Simulation summary

Cl2 Hg1 in R-3m, no. 166 / rev-vdW-DF2 / ρ_calc: 5.809 g/cc / avg. NN distance rNN: 2.708 Å / a: 3.936 Å / cell parameter along the c axis: 17.36 Å / ⟨dNN⟩ (Hg site, 6-fold coordination): 2.708 Å [expt.: Cl2 Hg1 (orthorhombic, Pnma): density = 5.44 g/cm³ (298 K)]
As1 Mn1 Na1 in P4/nmm, no. 129 / GGA-PBEsol (remark: doubtful: the gap is so narrow that the bands may be inverted) / reciprocal of the direction-averaged inverse hole effective mass: 0.376 m_e
ordered CoSi0.5Ge0.5 in P4/mmm, no. 123, uniaxially strained by +2% along [110] / GGA-PBEsol / near-Fermi-level density of states (DOS, window half-width ≈ 0.2 eV): 0.779 states/eV per atom / average vF: 3.048 10⁵ m/s / degree of spin polarisation around EF: -45.83 % / largest single-site spin moment (m_max): 0.570 Bohr magnetons
Si in Ia-3, no. 206 / GGA-PBE (remark: doubtful) / Debye temperature from elastic constants: 633.0 K [expt.: Debye temperature = 517 K (polycrystal, calorimetric, low-temperature heat capacity)]
ordered Cd0.8Zn0.2O in R-3m, no. 166, under biaxial strain of +1.6% in the (0001) plane / LDA (remark: doubtful) / near-Fermi-level density of states (DOS, window half-width ≈ 0.2 eV): 0.035 states/eV per atom
PdNi7Ge4Si4 in Pm, +1.6% uniaxial strain along [001] / r²SCAN / cell volume per atom: 13.1 Å3/atom
Ge1 Si3 Ta1 Ti3 in Pm, no. 6 / GGA-PBEsol / cell volume per atom: 14.8 Å3/atom
ordered YSc0.5Al0.5N2 in R-3m, no. 166, under biaxial strain of +0.5% in the (10-10) plane / HSE / theoretical direct band gap: 2.380 eV
Au1 Cu1 Zn2 in Fm-3m, no. 225, using the AuAgZn2 cell parameters / MACE-MPA-0 (machine-learned potential) / elastic constant C11: 68.95 GPa / elastic constant C12: 69.22 GPa / elastic constant C44: 31.28 GPa
half-Heusler LuNiBi in F-43m / GGA-PBE (remark: doubtful) / longitudinal wave velocity of the polycrystalline aggregate: 3.619 km s⁻¹ / polycrystalline transverse sound velocity: 2.047 km s⁻¹ / Debye temperature from elastic constants: 241.0 K
ordered HgS0.2Te0.8 in R3m, no. 160 / MACE-MPA-0 (machine-learned potential) / incompressibility: 37 GPa
ordered InSe0.75S0.25 in P-6m2, no. 187 / optB88-vdW / E − E(P3m1 order, 17% unlike pairs): 0.019 meV atom⁻¹
Co8 Sn4 Y3 in P6_3mc, no. 186 / GGA-PBE / cell volume per atom: 17.1 Å3/atom
Hg2In2O5, sheet / RPBE / electron affinity: 7.05 eV
wurtzite AlAs in P63mc / GGA-PBEsol / theoretical direct band gap: 1.705 eV [expt.: AlAs (zincblende, F-43m): smallest direct gap = 3.03 eV (300 K, excitonic gap, photoluminescence)]
Al2 In1 Sb3 in P1, no. 1, uniaxially strained by +1.5% along [001] / r²SCAN / longest Sb bond length in the first coordination shell: 2.834 Å / mean ε_trans: -0.386 %
MnFe3Ni12 in P4/mmm, +1.6% biaxial strain in the (001) plane / GGA-PBEsol / total magnetic moment per atom: 1.21 Bohr magnetons per atom
Ge1 O3 Zr1 in P4mm, no. 99 / MACE-MPA-0 (machine-learned potential) / cell volume per atom: 14.6 Å3/atom
O5 Ti1 W1 in Amm2, no. 38, under biaxial strain of +2.4% in the (001) plane / GGA-PBEsol / longest W bond length in the first coordination shell: 1.979 Å / ε⊥ (normal to the (001) plane): -1.428 %
Nb1 O4 V1 in Cmmm, no. 65, +2.25% [001] uniaxial strain, lateral dimensions fixed / r²SCAN / total magnetic moment per atom: 0.33 Bohr magnetons per atom
Mo1 S2, ultrathin sheet / Stillinger-Weber (force field) / average in-plane Young's modulus of the sheet: 97.73 N/m
Ge1 Si2 in I-4m2, no. 119, under biaxial strain of -0.5% in the (001) plane / SCAN / cell volume per atom: 20.7 Å3/atom
Mo6PbS8 Chevrel phase, under biaxial strain of +3% in the (0001) plane / SevenNet-0 (machine-learned potential) / elastic strain energy: 8.771 meV atom⁻¹ / mean biaxial stress (tension positive): 2.227 GPa
Zn7S4Se3 in R3m, R3m order with 43% unlike pairs / PBE0 / theoretical direct band gap: 3.309 eV
Ga12 Lu4 Ni1 in Im-3m, no. 229 / GGA-PBE / a: 8.500 Å
Ag1 Co3 O12 V4 in C2/m, no. 12 / r²SCAN / largest single-site spin moment (m_max): 2.530 Bohr magnetons
Cl4 K2 Ni1 in P4/mmm, no. 123 / GGA-PBEsol / cell volume per atom: 27.8 Å3/atom
Li3 Pb1 in Fm-3m, no. 225 / GGA-PBEsol (remark: without LO-TO splitting) / highest-frequency Γ mode without LO–TO splitting: 343 cm^-1
TaW2 in Fmmm / LAK / near-Fermi-level density of states (DOS, window half-width ≈ 0.2 eV): 0.467 states/eV per atom / average vF: 6.928 10⁵ m/s
GaAlAsSb in R3m / GGA-PBE / theoretical direct band gap: 0.234 eV
TiVC2 in R-3m / GGA-PBE / ρ_calc: 5.324 g/cc / avg. NN distance rNN: 2.112 Å / a: 3.001 Å / cell parameter along the c axis: 14.74 Å / ⟨dNN⟩ (Ti site, 6-fold coordination): 2.148 Å
Bi1 I6 Sb1, ultrathin sheet, uniaxial ε = +1% along the shortest lattice translation / GGA-PBE / valence band maximum below the vacuum level: 6.36 eV